DFT results

TiGe2(010) on top of FeGa3(111), coincidence cell 2
functional: r2SCAN+rVV10 with HSE06 band edges
remark: this method failed a lab check: a barrier's change between two metals on one substrate
Schottky barrier Φ_n: 0.383 eV
Schottky barrier Φ_p: 0.538 eV

triclinic HfZrO4(101) [baddeleyite (-101)]/CdCN2(01-12)
functional: r2SCAN+rVV10 with HSE06 band edges
valence band step from CdCN2 to HfZrO4: -0.930 eV
conduction band step from CdCN2 to HfZrO4: 0.841 eV

InGaN (In fraction 0.125)/AlGaN (Al fraction 0.9375) on GaN(0001)
functional: HSE06 + SOC
conduction band step from In0.125Ga0.875N to Al0.9375Ga0.0625N: 1.58 eV
calculated E_g(In0.125Ga0.875N): 2.75 eV
calculated E_g(Al0.9375Ga0.0625N): 4.93 eV

Fm-3m LiF(100) on F-43m BN(110)
functional: r2SCAN+rVV10
ideal work of separation (W_sep): 0.432 J m⁻²
shortest nearest-neighbor distance across the interface: 1.50 Å
interface dipole Δ: -1.40 eV

Re(0001) on TaN(110) (rock salt structure)
functional: r2SCAN+rVV10
interfacial distance: 2.04 Å

Na(100) on top of Ba2ZrO4(001)
functional: r2SCAN+rVV10 with HSE06 band edges
remark: this method failed a lab check: a barrier's change between two metals on one substrate
Schottky barrier Φ_n: 0.847 eV
Schottky barrier Φ_p: 3.76 eV

F-43m InSb(111)A on R-3c Al2O3(0001)
functional: r2SCAN+rVV10 with HSE06 band edges
valence band step from Al2O3 to InSb: 2.78 eV
conduction band step from Al2O3 to InSb: -5.20 eV

I4/mcm W5Si3(100) on Pn-3m SiC2N4(100)
functional: r2SCAN+rVV10
remark: this method failed a lab check: work of separation
ideal work of separation (W_sep): 0.610 J m⁻²

film of BaTe(100) on ZrSe3(001)
functional: r2SCAN+rVV10
ideal work of separation (W_sep): 0.320 J m⁻²
shortest nearest-neighbor distance across the interface: 3.54 Å
interface dipole Δ: -0.203 eV

RuAl(110) bonded to Sr-terminated SrHfO3(101)
functional: r2SCAN+rVV10 with HSE06 band edges
Schottky barrier Φ_n: 2.36 eV

β-Al1.5Ga0.5O3/β-Al0.75In0.5Ga0.75O3 on β-Al0.5Ga1.5O3(010)
functional: a dielectric-dependent hybrid + SOC
remark: this method failed a lab check: barrier for holes
valence band step from β-Al0.75In0.5Ga0.75O3 to β-Al1.5Ga0.5O3: -0.222 eV

film of LaN(100) on cubic CdS(100)
functional: r2SCAN+rVV10
ideal work of separation (W_sep): 1.03 J m⁻²
shortest nearest-neighbor distance across the interface: 2.21 Å
interface dipole Δ: -1.54 eV

NiAl(110) bonded to Mo2C(110)
functional: r2SCAN+rVV10
separation work: 3.50 J m⁻²
work of adhesion (capped at twice the metal surface energy): 3.50 J m⁻²
contact angle θ: 41.1 deg
interfacial distance: 1.87 Å

P63/mmc Hf(0001) on R-3c Ga2O3(0001)
functional: r2SCAN+rVV10
shortest nearest-neighbor distance across the interface: 2.01 Å
interface dipole Δ: 0.987 eV

film of Fe2O3(10-11) on TmN(100)
functional: r2SCAN+rVV10
ideal work of separation (W_sep): 1.71 J m⁻²
shortest nearest-neighbor distance across the interface: 1.96 Å
interface dipole Δ: 1.36 eV

CrB4(100) on top of SrAgP(10-12)
functional: r2SCAN+rVV10 with HSE06 band edges
remark: this method failed a lab check: a barrier's change between two metals on one substrate
Schottky barrier Φ_n: 0.549 eV
Schottky barrier Φ_p: 0.394 eV

LaCu2(10-11) on top of Ba3V2O8(01-12)
functional: r2SCAN+rVV10 with HSE06 band edges
remark: this method failed a lab check: a barrier's change between two metals on one substrate
Schottky barrier Φ_n: 0.551 eV
Schottky barrier Φ_p: 4.79 eV

film of KHoS2(0001) on AgGaSe2(101)
functional: r2SCAN+rVV10
ideal work of separation (W_sep): 0.218 J m⁻²
shortest nearest-neighbor distance across the interface: 3.18 Å
interface dipole Δ: -2.32 eV

Pd(001) bonded to LaGaO3(010)
functional: r2SCAN+rVV10
interfacial distance: 1.72 Å

C2/m In2Ge2O7(010) on R-3 MgPdF6(21-3-2)
functional: r2SCAN+rVV10
ideal work of separation (W_sep): 0.602 J m⁻²
shortest nearest-neighbor distance across the interface: 1.99 Å
interface dipole Δ: -0.766 eV

film of CaF2(110) on CuGaSe2(110)
functional: r2SCAN+rVV10
ideal work of separation (W_sep): 0.678 J m⁻²
shortest nearest-neighbor distance across the interface: 1.90 Å
interface dipole Δ: -2.01 eV

La2TiO5(001)/Si3Ge(112) [diamond structure (110)]
functional: r2SCAN+rVV10 with HSE06 band edges
valence band step from Si3Ge to La2TiO5: -3.51 eV
conduction band step from Si3Ge to La2TiO5: 0.756 eV

film of BaCu2O2(100) on AlGaN2(100) [wurtzite (11-20)]
functional: r2SCAN+rVV10
ideal work of separation (W_sep): 2.08 J m⁻²
shortest nearest-neighbor distance across the interface: 1.85 Å
interface dipole Δ: -2.44 eV

Y5Pb3 (P63/mcm)
functional: r2SCAN
formation energy from the elements: -0.7 eV atom⁻¹
measured: formation enthalpy -518.4 kJ/mol (high-temperature direct synthesis calorimetry)